Computed values

| Formula | Space group | Method | Remark | Result | experiment |
|---|---|---|---|---|---|
| MgHg₄S₅ (magnesium mercury sulfide) | I4̄m2 | r2SCAN+rVV10 shifted to the HSE06 gap | - | calculated offset of the absorption onset above the band gap 0.02 eV; photon energy hν at the 10 per micron onset of direct absorption 2.46 eV; coefficient of direct absorption for 589 nm light 9.9 per μm; ideal solar cell efficiency for a 0.5 μm thick absorber with direct absorption only 30.1 % | - |
| Sr-Pd-Ag compound Sr₃Pd₈Ag | R3m | DFT-r2SCAN | - | ε′(633 nm) -4.6; imaginary dielectric function ε2(633 nm) 16 | - |
| Cu₂GeF₆ | P4₂/mnm | DFT-r2SCAN | - | ε′(633 nm) 2.9; imaginary dielectric function ε2(633 nm) 0.91 | - |
| Hf-Cu-Ga compound Hf₆CuGa₂ | P6̄2m | DFT-r2SCAN | - | formation energy from the elements -0.3 eV atom⁻¹ | - |
| InGaF₄ (indium gallium fluoride) | C2/c | DFT-r2SCAN | - | Ga–F nearest-neighbor distance 1.84 Å; In–F nearest-neighbor distance 2.54 Å | - |
| LaZr2Ni9 | R-3m | DFT-r2SCAN | - | formation energy from the elements -0.3 eV atom⁻¹ | - |
| La-Co-Cu compound LaCoCu | P2₁/c | DFT-r2SCAN | - | electronic density of states at the Fermi level N(EF) 0.73 per eV per atom | - |
| MgBeSe₂ (magnesium beryllium selenide) | Cm | DFT-r2SCAN | - | hole effective mass along the b axis 0.30 m₀; mh* (30° from c*) 1.5 m₀; hole effective mass mh* at 30° from [100] 9.0 m₀ | - |
| MgAgSb (magnesium silver antimonide) | F4̄3m | DFT-HSE06 | - | calculated minimum vertical gap between the valence and conduction bands 0.88 eV; calculated E_gap with SO coupling 0.67 eV; calculated direct gap Eg,dir with spin-orbit coupling included 0.69 eV | MgAgSb (I-4c2): band gap = 0.16 eV (estimate from experiment) |
| K₃Tb₂BiTe₆ (potassium terbium bismuth telluride) | C2/m | r2SCAN+rVV10 | - | atomic volume 36 Å^3/atom | - |
| Ba6N3HBr2 | P-3m1 | r2SCAN+rVV10 shifted to the HSE06 gap | - | long-wavelength refractive index 2.27; optical permittivity ε_opt 5.15; index of refraction n for 589 nm light 2.50; Δn(λ → ∞) 0.001; double refraction for 589 nm light 0.022; photon energy hν at the 1 per micron onset of direct absorption 2.32 eV | - |
| CaCo₂Si₃ (calcium cobalt silicide) | Cmcm | DFT-r2SCAN | - | average Bader volume per Ca atom 13.1 Å3; average Bader volume per Co atom 13.3 Å3; average Bader volume per Si atom 15.2 Å3 | - |
| Y-Ru-Pt compound Y₄Ru₃Pt | P4/mmm | DFT-r2SCAN | - | main component Vzz of the EFG tensor at Y 0.38 ×10²¹ V/m²; Y-site field-gradient asymmetry parameter 0.26 | - |
| MoB2O6 | C2 | r2SCAN shifted to the HSE06 gap | - | photon energy hν at the 1 per micron onset of direct absorption 4.31 eV; calculated offset of the absorption onset above the band gap 0.12 eV; photon energy hν at the 10 per micron onset of direct absorption 4.53 eV; coefficient of direct absorption for 589 nm light 0.00 per μm; ideal solar cell efficiency for a 0.5 μm thick absorber with direct absorption only 0.0 % | - |
| Ag₃Pd₃IrO₈ (silver palladium iridium oxide) | C2/m | DFT-r2SCAN | - | electronic density of states at the Fermi level N(EF) 0.21 per eV per atom | - |
| CaIr2GaAs | P4/nmm | DFT-r2SCAN | - | unscreened free-carrier plasma energy ħω_p 4.39 eV; lowest bare plasma energy over all polarisations 4.20 eV; lowest plasmon energy ħω_pl 18.31 eV; solar-weighted absorptance of an optically thick sample 44 %; VLT (10 nm film) 29 %; energy width ΔE of the hyperbolic window 0.00 eV | - |
| Ca2Nb3O8 | C2/m | DFT-r2SCAN | - | shear modulus of elasticity 44.3 GPa; Young's modulus E 120 GPa; Poisson's ratio ν 0.35; mass density 4.67 g/cm^3; B 136 GPa; universal anisotropy factor AU 1.8 | - |
| double perovskite RuHoBa₂O₆ | - | DFT-r2SCAN | 4f levels left out; 4f moments left out | ∂Eg/∂p -9.2 meV/GPa; calculated change in band gap per unit volumetric strain 1.41 eV; calculated direct-gap volume deformation potential aV 1.22 eV; slope of ln(magnetic moment) vs. ln(volume) 0.16; B 153 GPa | - |
| HoP₅O₁₄ | C2/c | DFT-r2SCAN | - | formation energy from the elements -2.5 eV atom⁻¹ | - |
| Cs₃SrZn₂F₉ (cesium strontium zinc fluoride) | P3̄m1 | DFT-r2SCAN | - | energy separation ΔE to the next valence band 0.00 eV | - |
| Y-Rh-Al compound Y₂Rh₂Al | Immm | DFT-r2SCAN | - | Y 4d electron count per atom (filled states) 1.9; normalized first moment of the occupied Y 4d projected density of states about EF -2.45 eV; Rh 4d electron count per atom (filled states) 8.5; normalized first moment of the occupied Rh 4d projected density of states about EF -2.65 eV; Al 3p electron count per atom (filled states) 2.1; normalized first moment of the occupied Al 3p projected density of states about EF -3.01 eV | - |
| Ca-Zn-Al compound Ca₃Zn₂Al₄ | C2/m | DFT-r2SCAN | - | Zn–Al nearest-neighbor distance 2.64 Å; Ca–Al nearest-neighbor distance 3.06 Å | - |
| RbNaCeF6 | P-31c | r2SCAN + spin-orbit coupling | - | valence-band spin-splitting energy 0.00 meV; valence-band spin-splitting coefficient α 0.00 eV Å; magnitude of the conduction-band spin splitting 0.00 meV; conduction-band spin-splitting coefficient α 0.00 eV Å | - |
| La2ZnAl7 | P-4m2 | DFT-r2SCAN | - | absorption cross section per unit volume of a small sphere in water from 400 to 700 nm 11 μm²/μm³; absorption cross section per unit volume of a small sphere in water from 700 to 1350 nm 4.4 μm²/μm³ | - |